TaNb2N3 (R32) was studied in DFT (r2SCAN), where its volume equals 11 Å³/atom.

NZn<sub>6</sub> (P-31m) was studied in DFT (PBEsol), where its volume equals 14 Å³/atom.

Within PET-OMat-S (machine-learned potential), AlTa<sub>4</sub>W<sub>5</sub> (P4/mmm) is found to have a volume of 17 Å³/atom.

FePt<sub>3</sub> (I4/mmm) ((001) plane strained biaxially by -1.5%) was studied in PET-OMat-S (machine-learned potential), where its volume equals 15 Å³/atom. In the lab, unstrained FePt3 (Pm-3m) shows a volume of 14.42 Å³/atom (diffraction).